When Ni₈MgCa₃ in R3m, #160 is calculated with r2SCAN meta-GGA, the plasma frequency ω_p is 2.84 eV, the Fermi-surface rms average of v_F is 2.47 ×10⁵ m/s, the figure of merit ρ_0λ is 16.8 ×10⁻¹⁶ Ω m², the smallest principal plasma frequency is 2.57 eV, the highest plasma frequency ω_p in any direction is 2.97 eV and the product of resistivity and electron mean free path along the most favourable axis is 15.7 ×10⁻¹⁶ Ω m².
When Ni₄As₃Se₅ in R3, #146 is calculated with r2SCAN meta-GGA, the plasma frequency ω_p is 2.36 eV, the Fermi-surface rms average of v_F is 2.97 ×10⁵ m/s, the figure of merit ρ_0λ is 28.5 ×10⁻¹⁶ Ω m², the smallest principal plasma frequency is 2.20 eV, the highest plasma frequency ω_p in any direction is 2.65 eV and the product of resistivity and electron mean free path along the most favourable axis is 23.8 ×10⁻¹⁶ Ω m².
When SrLaPd4 in F-43m is calculated with r2SCAN meta-GGA, the plasma frequency ω_p is 3.64 eV, the Fermi-surface rms average of v_F is 3.84 ×10⁵ m/s and the figure of merit ρ_0λ is 15.4 ×10⁻¹⁶ Ω m².
We ran r2SCAN meta-GGA on Nb2Mn3Pd in Ama2 and found that its plasma frequency ω_p is 1.28 eV, its Fermi-surface rms average of v_F is 0.98 ×10⁵ m/s, its figure of merit ρ_0λ is 32.6 ×10⁻¹⁶ Ω m², its smallest principal plasma frequency is 1.10 eV, its highest plasma frequency ω_p in any direction is 1.36 eV and its product of resistivity and electron mean free path along the most favourable axis is 29.2 ×10⁻¹⁶ Ω m².
When rock-salt ZrN in Fm-3m is calculated with r2SCAN meta-GGA, the plasma frequency ω_p is 8.93 eV, the Fermi-surface rms average of v_F is 10.6 ×10⁵ m/s and the figure of merit ρ_0λ is 6.67 ×10⁻¹⁶ Ω m². Experiment gives ZrN (Fm-3m) a plasma energy of 7.35 eV (film, 295 K, Drude-Lorentz fit to published optical spectra).
We ran r2SCAN meta-GGA on antiperovskite SnY₃C and found that its plasma frequency ω_p is 3.15 eV, its Fermi-surface rms average of v_F is 4.49 ×10⁵ m/s and its figure of merit ρ_0λ is 22.6 ×10⁻¹⁶ Ω m².
When La₃O₂Se₂ in C2/m, #12 is calculated with r2SCAN meta-GGA, the plasma frequency ω_p is 1.21 eV, the Fermi-surface rms average of v_F is 2.17 ×10⁵ m/s, the figure of merit ρ_0λ is 82.6 ×10⁻¹⁶ Ω m², the smallest principal plasma frequency is 0.52 eV, the highest plasma frequency ω_p in any direction is 1.87 eV and the product of resistivity and electron mean free path along the most favourable axis is 37.6 ×10⁻¹⁶ Ω m².
When Co₅Fe in P-62m, #189 is calculated with r2SCAN meta-GGA, the plasma frequency ω_p is 6.41 eV, the Fermi-surface rms average of v_F is 3.85 ×10⁵ m/s, the figure of merit ρ_0λ is 7.20 ×10⁻¹⁶ Ω m², the smallest principal plasma frequency is 6.39 eV, the highest plasma frequency ω_p in any direction is 6.46 eV and the product of resistivity and electron mean free path along the most favourable axis is 5.71 ×10⁻¹⁶ Ω m².